Compound, Symmetry, Case, experimental value, Method, Remark, Result
monoclinic GeSH2, #8, -, -, HSE06, -, theoretical smallest direct gap 3.481 eV
monoclinic AlInB2P4, #6, -, -, LDA, doubtful: the gap is so narrow that the bands may be crossed or inverted, theoretical smallest direct gap 0.326 eV
anatase-type zirconia, -, external pressure of 4 GPa, "ZrO2 (monoclinic, P21/c) at ambient pressure: smallest direct gap 5.3 eV (electron energy loss spectroscopy)", HSE06, -, theoretical smallest direct gap 5.874 eV
tetragonal Al3As2Sb, #119, "+2.25% equibiaxial strain in (110), other strain components zero", -, DD-PBE0, -, theoretical smallest direct gap 1.388 eV
trigonal SnPb2STe2, #156, -, -, HLE16, -, theoretical smallest direct gap 1.289 eV
tetragonal MgBa4Te5, #139, -, -, BLYP, -, theoretical smallest direct gap 1.397 eV
trigonal Zn2Cd4Se5Te, #156, external pressure of 1 GPa, -, r2SCAN, -, theoretical smallest direct gap 0.346 eV
Sr2PtH4, I4/mmm, -1% biaxial strain in the (001) plane, -, r²SCAN+D3(BJ), -, theoretical smallest direct gap 1.497 eV
monoclinic Na2SrSiSSe3, #8, -, -, GW (G₀W₀@r²SCAN), -, theoretical smallest direct gap 4.038 eV
zinc-blende magnesium selenide, -, "biaxial ε∥ = -0.75%, (110) plane", "unstrained MgSe (zinc blende, F-43m): band gap 4.05 eV (300 K)", HSE06, -, theoretical smallest direct gap 3.645 eV
orthorhombic ZnBaTe2O7, #40, external pressure of 7.5 GPa, -, BLYP, -, theoretical smallest direct gap 2.004 eV
InGa2P3, I-4m2, +3% biaxial strain in the (001) plane, -, HSE06, -, theoretical smallest direct gap 1.722 eV
RbO4Cl, I-42m, on the lattice of KO4Cl, -, DD-PBE0, -, theoretical smallest direct gap 11.08 eV
delafossite CuAlO2, R-3m, -, -, HSE06, -, theoretical smallest direct gap 4.012 eV
pyrite-type SiN2, -, -, -, LDA, -, theoretical smallest direct gap 5.746 eV
rhombohedral In2YRbF6, #146, -, -, HSE06, doubtful, theoretical smallest direct gap 4.418 eV
tetragonal CdRb2F2I2, #139, -, -, B3LYP+SOC, doubtful: it relaxed to a cell whose proportions differ from the given one's by over 8%, theoretical smallest direct gap 3.773 eV; elastic constant C11 27.77 GPa; elastic constant C12 18.68 GPa; elastic constant C13 0.19 GPa; elastic constant C33 -0.11 GPa; elastic constant C44 0.25 GPa
chalcopyrite cadmium silicon phosphide, -, "ε_[100] = +1%, uniaxial", "unstrained CdSiP2 (chalcopyrite, I-42d): smallest direct gap 2.75 eV (300 K, electroreflectance)", DD-PBE0, -, theoretical smallest direct gap 1.866 eV
ZnO, F-43m, +4.5% uniaxial strain along [001], "unstrained ZnO (zinc blende, F-43m): band gap 3.27 eV", HSE12s, -, theoretical smallest direct gap 2.742 eV
orthorhombic La2Br4ICl, #38, "+3.6% shear, axes [010] and [100]", -, r2SCAN, -, theoretical smallest direct gap 2.859 eV
orthorhombic LiScBaSSe2, #63, "biaxial ε∥ = +1%, (100) plane", -, HISS, -, "theoretical smallest direct gap 2.812 eV; energy relative to the unstrained cell 1.617 meV/atom; mean in-plane stress, positive in tension 1.097 GPa"
monoclinic RbC2O2, #12, -, -, AM05, -, theoretical smallest direct gap 2.730 eV
tetragonal RaLi2GeSe4, #121, "biaxial ε∥ = +0.8%, (001) plane", -, LDA+SOC, -, theoretical smallest direct gap 1.377 eV
zircon scandium vanadate, -, -, "optical gap 3.49 eV (77 K, lowest band of the luminescence excitation spectrum)", HSE06, -, theoretical smallest direct gap 4.104 eV